Calculated properties

Experiment gives unstrained Cu3AsS4 (Pmn21) a volume of 18.46 Å³/atom (diffraction). Cu3AsS4 [I-42m] (+1% uniaxial strain along [100]) was studied in MACE-MPA-0 (machine-learned potential), where its volume equals 18.6 A^3/atom.

When H3BOF4 (P-1) at ambient pressure is measured, the volume is 9.84 Å³/atom (diffraction). H3BOF4 [#2] (at a pressure of 4.5 GPa) was studied in PET-OMAD-S+D3(BJ) (machine-learned potential), where its volume equals 7.7 A^3/atom.

CsScGeBr6 [P312] (at 4 GPa) was studied in MS2, where its volume equals 31.6 A^3/atom.

CoNi3In4 intermetallic [#229] was studied in r2SCAN+rVV10, where its volume equals 15.0 A^3/atom.

Ta2W3Mo [Amm2] was studied in EAM (force field), where its volume equals 16.5 A^3/atom.

Within r2SCAN, the indium gallium phosphide In2Ga3P5 [#119] is found to have a volume of 22.4 A^3/atom.

Within PBEsol, BaScPdCd intermetallic [#160] is found to have a volume of 28.1 A^3/atom.

the titanium niobium silicide TiNbSi4 [#2] was studied in MACE-MPA-0 (machine-learned potential), where its volume equals 14.6 A^3/atom.

Within r2SCAN+D3(BJ), ScGe2 [Cmcm] is found to have a volume of 18.0 A^3/atom.

Mg2Hg4Se5S [#8] was studied in PET-OMAD-S (machine-learned potential), where its volume equals 27.2 A^3/atom.

Experiment gives Mg3La (Fm-3m) a volume of 26.16 Å³/atom (diffraction). Mg3La intermetallic [#139] was studied in PBEsol, where its volume equals 26.4 A^3/atom.

InGa3N2As2 [R3m] was studied in PET-MAD-S 1.6 (machine-learned potential), where its volume equals 17.8 A^3/atom.

Within r2SCAN+rVV10, the yttrium aluminum indium bromide Y2AlInBr8 [#2] is found to have a volume of 34.1 A^3/atom.

Within MS-PBEl, In3AlP2Sb2 [#156] is found to have a volume of 29.1 A^3/atom.

Mo8CrW [P-1] was studied in HSEsol, where its volume equals 14.8 A^3/atom.

Experiment gives unstrained TaC (Fm-3m) a volume of 11.04 Å³/atom (diffraction). Within r2SCAN+SOC, cubic TaC (biaxial ε∥ = +1.6%, (110) plane) is found to have a volume of 11.3 A^3/atom.

Within r2SCAN, MoBiAs [Cmc21] is found to have a volume of 21.0 A^3/atom.

the vanadium platinum nitride V3PtN [#221] was studied in vdW-DF3-opt2, where its volume equals 11.9 A^3/atom.

Within PBEsol, Rh3In4 intermetallic [#166] is found to have a volume of 18.0 A^3/atom.

YIr2Sn intermetallic [#139] was studied in MACE-MPA-0 (machine-learned potential), where its volume equals 18.5 A^3/atom.

Within PBEsol, Zr2PdNi3Al2 intermetallic [#156] is found to have a volume of 14.9 A^3/atom.

Within PET-OMAD-S (machine-learned potential), Cu2ZnSiSe4 [#31] is found to have a volume of 20.7 A^3/atom.

Within HSE06, the platinum aluminum germanide Pt6AlGe [#121] is found to have a volume of 14.9 A^3/atom.

wolframite-type NiMoO4 [P2/c] (+2.4% uniaxial strain along [100]) was studied in HSE06 (remark: not the ground state), where its volume equals 10.7 A^3/atom.

Rb2ThPbSeS3 [#6] was studied in HSE06, where its volume equals 31.2 A^3/atom.

Al2Se2S [Cm] was studied in r2SCAN+D3(BJ), where its volume equals 21.7 A^3/atom.

InGaBP3 [#156] (uniaxial [0001] strain of -2%) was studied in AM05, where its volume equals 18.7 A^3/atom.

Measurements on MgGa (I41/a) find a volume of 19.16 Å³/atom (diffraction). Within r2SCAN, MgGa [R-3m] is found to have a volume of 19.2 A^3/atom.

Within r2SCAN, CaAg2SiSe2S2 [#5] is found to have a volume of 22.9 A^3/atom.

Within PBEsol, Au2HgSnTeSe3 [#8] is found to have a volume of 28.0 A^3/atom.

BaSrNBr [#160] was studied in vdW-DF2, where its volume equals 28.4 A^3/atom.

Within vdW-DF3-opt2, the barium palladium oxide Ba2PdO4 [#65] is found to have a volume of 19.7 A^3/atom.